Calculated properties

Q: What does r2SCAN+rVV10 give for Mo2SiSe2S4 (space group #14)?
A: The mean atomic volume is 22.6 Å3/atom.

Task: estimate the r2SCAN+U result for Ba3V2O8 (space group R-3m).
Answer: mean atomic volume 15.9 Å3/atom
In experiments on Ba3V2O8 (R-3m), the volume is 15.70 Å³/atom (diffraction).

Task: estimate the r2SCAN result for Li3O2 (space group P63/mmc).
Answer: mean atomic volume 8.4 Å3/atom

Task: estimate the r2SCAN result for Mg13GaO12 (space group #129) (non-spin-polarized).
Answer: mean atomic volume 10.1 Å3/atom